Computed values

Crystal & Space group & Case & Method & Result & measured \\
\hline
B$_{4}$MoNb & P6/mmm & - & DFT-r2SCAN & theoretical density 7.16 g/cm³; decomposition energy ΔE$_{d}$ (compound minus competing phases) 92 meV atom⁻¹; cohesive energy E$_{c}$ 6.65 eV atom⁻¹; electronic DOS g(E$_{F}$) 0.39 per eV per atom & - \\
V2O5 & C2 & - & r2SCAN+rVV10 & mean atomic volume 11.5 Å^3/atom & V2O5 (Pmmn): volume 12.91 Å³/atom (diffraction) \\
CsH$_{3}$Se$_{10}$Si$_{4}$ & P1 & - & r2SCAN+rVV10 & theoretical E$_{g}$ (direct) 2.98 eV & - \\
spinel CdO$_{4}$Rh$_{2}$ & - & - & DFT-r2SCAN & orientation-averaged dn/dp -5.21 10⁻³ per GPa; max. stress optical coefficient (SOC) 29.01 per TPa; highest AO figure of merit for longitudinal acoustic waves 26.02 10⁻¹⁵ s³/kg; highest value of the Brillouin figure n⁷p²/(ρv) 119.7 10⁻⁹ m² s/kg & - \\
O$_{2}$Zr & P2$_{1}$/m & temperature: 600 & DFT-r2SCAN & 4ph scattering rate Γ$_{4ph}$ normalised by the total rate for heat-carrying modes at 600 K (BTE with r2SCAN force constants) 8 %; cutoff MFP giving half of the total lattice thermal conductivity at 600 K by the BTE with the r2SCAN meta-GGA 14.0 nm & - \\
As$_{4}$PdRu & Fdd2 & - & DFT-PBEsol & ΔH$_{f}$ -0.36 eV atom⁻¹ & - \\
BH$_{4}$Li & P6$_{3}$mc & - & DFT-HSE06 & theoretical E$_{g}$ 7.75 eV & - \\
FTl & Pbcm & - & vdW-DF-cx & net magnetization 0.00 Bohr magnetons per atom & - \\
O$_{4}$Ti$_{3}$ & I4/mmm & wavelength: 633, thickness: 10 & r2SCAN, for the best-conducting or the mean polarisation & first plasmon energy E$_{p}$ (best-conducting or mean polarisation) 3.34 eV & - \\
O$_{2}$Te & P2$_{1}$2$_{1}$2$_{1}$ & - & r2SCAN+rVV10 & orientation-averaged dn/dp 20.86 10⁻³ per GPa; highest AO figure of merit for longitudinal acoustic waves 56.5 10⁻¹⁵ s³/kg; highest value of the Brillouin figure n⁷p²/(ρv) 1063.7 10⁻⁹ m² s/kg & - \\
SrZn3O4 & I-42m & - & a calculation of effective masses (r2SCAN on HSE06's structure, without spin-orbit coupling) & lowest hole effective mass in any crystal direction 2.24 m_e; hole effective mass in the heaviest direction 5.75 m_e; VB1–VB2 splitting at the VBM 0.10 eV; minimum energy separation to the next conduction band for states near the CBM 3.86 eV; closest approach in energy of the top valence band to the next lower band around the VBM 0.01 eV & - \\
As$_{2}$Li$_{5}$Na & P4/mmm & - & DFT-r2SCAN & ΔH$_{f}$ -0.74 eV atom⁻¹ & - \\
BaO$_{3}$Sb & P$\bar{1}$ & - & DFT-r2SCAN & ε$_{inf}$ 5.17; frequency of the lowest-lying optic mode at the zone centre 27 cm⁻¹; ω$_{max}$(Γ) with LO–TO splitting 679 cm⁻¹; average frequency ω$_{avg}$ of the polar lattice vibrations 94 cm⁻¹ & - \\
hexagonal Si$_{2}$V & - & - & DFT-r2SCAN & mean atomic volume 12.5 Å^3/atom & volume 12.82 Å³/atom (diffraction) \\
H$_{2}$IrLu$_{2}$ & I4/mmm & - & r2SCAN+rVV10 & net magnetization 0.00 Bohr magnetons per atom & - \\
As$_{2}$STe$_{2}$ & R$\bar{3}$m & - & DFT-HSE06 & theoretical E$_{g}$ (direct) 1.11 eV & - \\
CY & Pnma & - & DFT-r2SCAN & mean atomic volume 15.8 Å^3/atom & - \\
AuI$_{2}$K & P4/mbm & - & DFT-PBEsol & theoretical density 5.26 g/cm³ & - \\
HfLiNO & Pmmn & - & DFT-HSE06 & theoretical E$_{g}$ (direct) 3.07 eV & - \\
Bi$_{2}$K$_{3}$Li$_{3}$ & P2$_{1}$/m & temperature: 300 & Boltzmann equation in PET-MAD, on a structure that the potential relaxed and DFT didn't & off-diagonal fraction κ$_{OD}$/κ$_{L}$ at 300 K (phonon Boltzmann transport, MLFF) 14 %; four-phonon scattering fraction for heat-carrying phonons at 300 K (BTE, MLIP) 12 %; mean free path above which phonons carry half of the heat at 300 K (Boltzmann transport, machine-learned potential) 10.5 nm & - \\
MgNa$_{2}$S$_{4}$Si & Pc & - & r2SCAN, of the electrons alone, at long wavelengths & real part of the refractive index 1.881; linear birefringence 0.010 & - \\
Br$_{2}$Mo$_{3}$Te$_{2}$ & R3 & - & a learned potential, Reuss's bound at 300 K, on a structure that the potential relaxed and DFT didn't & Reuss-averaged bulk modulus B$_{R}$ at 300 K (ML potential) 35.4 GPa & - \\
BeF$_{5}$Sc & I$\bar{4}$ & - & DFT-r2SCAN & net magnetization 0.00 Bohr magnetons per atom & - \\
BiIS & P4/nmm & - & rev-vdW-DF2 & net magnetization 0.00 Bohr magnetons per atom & - \\